Crystal; Symmetry; System; Functional; Remark; EA [eV]; observed
In2NP; P3m1; (11-20) surface, 5.8 Å film; DFT-PBE; -; 4.62; -
rhombohedral CrCl₃; -; isolated sheet, 1L; r2SCAN+rVV10; -; 4.81; -
rock-salt AgCl; Fm-3m; (001) surface, 21.8 Å film; r2SCAN+rVV10; -; 4.24; AgCl (Fm-3m): electron affinity 3 eV
Li3As; Fm-3m; (110) surface, 6.5 Å film; HSE03; -; 3.30; -
Ba₂CaMoO₆ (110) surface; #225; 8.9 Å thick layer; DFT-PBEsol; -; 3.28; -
Sn₂SiGe₃ (010) surface; #8; H-terminated 8.4 Å slab; DFT-PBEsol; -; 3.54; -
Li₂GaAlO₄ (010) surface; #12; 4.3 Å thick layer; HSE06@PBE; -; 3.10; -
LiF; Fm-3m; (110) surface, 9.9 Å film; HSE06@PBE; -; 0.91; LiF (Fm-3m): electron affinity 1 eV (nanostructure, 15 nm nanocrystalline film on Si(001), not epitaxial, (e)
Pb₃SSeTe (100) surface; #107; 4.4 Å thick layer; DFT-HSE06; -; 3.26; -
InScO₃ (001) surface; #12; 19.7 Å thick layer; DFT-PBEsol; -; 3.71; -
B-Ta₂O₅ (001) surface; -; 8.0 Å thick layer; DFT (LDA); -; 5.73; Ta2O5 (phase not stated): electron affinity 3.3 eV
Pb₆S₃SeTe₂ (110) surface; #10; 11.5 Å thick layer; DFT-r2SCAN; -; 4.09; -
cotunnite-type CaF₂ (001) surface; -; 7.0 Å thick layer; PBE0@PBE; -; 0.72; -
ordered In₀.₅Al₀.₅N (11-20) surface; #156; 8.3 Å thick layer; PBE0@PBE; -; 3.71; -
zinc-blende AlN (110) surface; -; 9.3 Å thick layer; PBE+D3; -; 2.95; AlN (P63mc): electron affinity 1.9 eV
Hf2TiS6; C2/m; sheet, 2 layers; PBE+D3(BJ); -; 5.60; -
zinc-blende CdS (110) surface; -; 14.4 Å thick layer; HSE06@PBE; -; 4.29; CdS (P63mc): electron affinity 4.8 eV (single crystal, photoemission)
alpha-quartz GeO₂ (0001) surface; #152; 7.5 Å thick layer; WC; -; 5.65; -
ordered W₀.₅Mo₀.₅N (11-20) surface; #156; 5.8 Å thick layer; DFT-PBEsol; -; 4.15; -
Sn₃ZnO₄; #25; isolated sheet, 3 monolayers; DFT (LDA); doubtful; 3.23; -
Hg₂Zn₃S₄Se (11-20) surface; #160; 5.9 Å thick layer; PBEsol+D3; -; 3.96; -
MgZnO2; R-3m; (11-20) surface, 7.6 Å film; DFT-HSE06; -; 3.39; -
Sr₂OS (11-20) surface; #166; 5.9 Å thick layer; DFT-PBE; -; 1.79; -
w-BN (10-10) surface; -; 8.8 Å thick layer; DFT-PBE; -; 2.59; BN (cubic, F-43m): electron affinity -0.3 eV
CuSbS₂ (100) surface; #62; 9.0 Å thick layer; DFT-PBEsol; -; 4.82; CuSbS2 (Pnma): electron affinity 3.43 eV (XPS)
rhombohedral GeSe; #160; isolated sheet, 1L; rev-vdW-DF2; doubtful; 3.97; GeSe (Pnma): electron affinity 4.27 eV (ionisation energy less the band gap)
rock-salt CsCl (001) surface; -; 3.4 Å thick layer; DFT-PBE; -; 1.27; -
AlTaO₄ (100) surface; #12; 5.8 Å thick layer; DFT-PBE; -; 3.24; -
InAlAsSb (11-20) surface; #160; 4.4 Å thick layer; PW91; -; 3.51; -
ordered Ga₀.₇₅Al₀.₂₅N (010) surface; #8; 8.0 Å thick layer; DFT-r2SCAN; -; 3.71; -
ordered Cd₀.₂Zn₀.₈Se (100) surface; #119; 8.0 Å thick layer; PBEsol+D3(BJ); -; 3.87; -
PbO; #129; isolated sheet, 2 monolayers; rVV10; -; 2.57; -